First-principles data

## Sc3NiCu2 intermetallic in Cmmm, No. 65, +1.5% (001) biaxial strain
DFT-PBEsol results
remark: without LO-TO splitting
highest Γ-point phonon frequency: 232 1/cm

## KAu (potassium auride) in Fm-3m, No. 225
PET-OMAD-S (machine-learned potential) results
remark: without LO-TO splitting
highest Γ-point phonon frequency: 98 1/cm

## SiN (silicon mononitride) in Pnnm, No. 58
DFT-PBEsol results
remark: without LO-TO splitting
highest Γ-point phonon frequency: 984 1/cm

## silver titanium chromium sulfide (Ag2TiCrS4) in P2/m, No. 10, constrained to the Na2TiCrS4 lattice
DFT-r2SCAN results
remark: without LO-TO splitting
highest Γ-point phonon frequency: 308 1/cm

## Ca1 Ge1 O5 Zr1 in C2/c, No. 15, -1.6% (001) biaxial strain
DFT-PBEsol results
remark: without LO-TO splitting
highest Γ-point phonon frequency: 848 1/cm

## magnesium scandium indium silicide (MgScInSi) in Pmmm, No. 47
PET-OMat-S (machine-learned potential) results
remark: without LO-TO splitting
highest Γ-point phonon frequency: 284 1/cm

## Cs5 F2 H3 in C2/m, No. 12
DFT-PBEsol results
remark: without LO-TO splitting
highest Γ-point phonon frequency: 661 1/cm

## ordered In0.25Ga0.75As0.5Sb0.5 in R3m, No. 160
PET-OMat-S (machine-learned potential) results
remark: without LO-TO splitting
highest Γ-point phonon frequency: 240 1/cm

## Ti3MoCu2 in P4/mmm
DFT-PBEsol results
remark: without LO-TO splitting
highest Γ-point phonon frequency: 273 1/cm

## Mg2Si (dimagnesium silicide) in Fm-3m, No. 225, +2% uniaxial strain parallel to [111]
DFT-PBEsol results
remark: without LO-TO splitting
highest Γ-point phonon frequency: 283 1/cm
experiment: unstrained Mg2Si (Fm-3m): highest zone-centre phonon = 267 cm⁻¹ (at 300 K)

## KCN (potassium cyanide) in Pnma, No. 62
DFT-HSE06 results
remark: without LO-TO splitting
highest Γ-point phonon frequency: 2178 1/cm

## Zn2Al3 intermetallic in R-3m, No. 166
SevenNet-0 (machine-learned potential) results
remark: without LO-TO splitting
highest Γ-point phonon frequency: 213 1/cm